DFT results

DFT-PBE gives Li2SbNbO6 in R-3 (+0.75% uniaxial strain along [0001]) (remark: without LO-TO splitting) an ω_max(Γ) of 775 cm⁻¹.
PBE+U predicts that Co₄Cr₃O₁₂Y in Im3̄ has a magnetic moment of 0.5 Bohr magnetons per atom.
hybrid DFT (HSE06) gives MgO₆Sn₃Zn₂ in P3m1 a computed minimum direct band gap of 1.632 eV.
AM05 gives CCr₂N in R3̄m (AFM, alternating (112̄0) planes) an average DOS within approximately ±0.2 eV of the Fermi level of 1.000 states/eV per atom and a largest atomic spin magnetic moment of 1.397 μ_B.
DFT-PBE predicts that CuHfN₂ in P3m1 (uniaxially strained by -4.5% along [0001]) has a computed band gap of 0.0 eV.
mBJ gives Ge₂MgO₆Zn in R3 (uniaxially strained by +1.2% along [112̄0]) a direction-averaged hole mass mh (harmonic mean) of 2.277 m_e.
DFT-PBE predicts that KInTe2 in I4/mcm (+4.5% biaxial strain in the (110) plane, other dimensions held) has an effective mass of electrons of 0.37 m_e.
DFT (LDA) predicts that ordered Sn₀.₅Ge₀.₅O in Pnma (remark: doubtful: it includes the strain energy of another functional's geometry) has a formation energy of -1.4 eV/atom.
CHGNet 0.3.0 (machine-learned potential) gives NbO₈W₂ in Cmmm a lowest q = 0 optical phonon frequency ν_opt (minus sign if imaginary) of -280.9 cm⁻¹.
DFT-PBE gives Sc3InN4 in C2/c (remark: doubtful: it includes the strain energy of another functional's geometry) an energy relative to the ordered Pmmm structure of -8.269 meV per atom.
DFT (r2SCAN) gives BiK₂O₆Ta in Fm3̄m a formation energy of -2.1 eV/atom.
PBE+D3(BJ) gives MgO₆Sn₅ in Pm a formation energy of -1.5 eV/atom.
PBE+D3(BJ) predicts that ordered W₀.₅Mo₀.₅Se₂ in P6̄m2 (+0.75% equibiaxial strain in (0001)) (remark: doubtful) has a static εr of 14.
Experiment gives CSi (24-layer polytype, R3m) a volume of 10.37 Å³/atom (diffraction). DFT (r2SCAN) predicts that CSi in P3m1 has a V/N of 10 A^3/atom.
DFT (LDA) gives ClCuSbSc in R3m (remark: doubtful: it includes the strain energy of another functional's geometry) a formation energy of -0.7 eV/atom.
DFT (r2SCAN) gives Ge₄NiPd in R3̄m a theoretical density of 7.550 g/cm^3, an avg. NN distance rNN of 2.480 Å, a lattice parameter a of 4.101 Å, a lattice constant c of 20.65 Å and a mean distance d_avg of the 8 nearest atoms from the Pd site of 2.589 Å.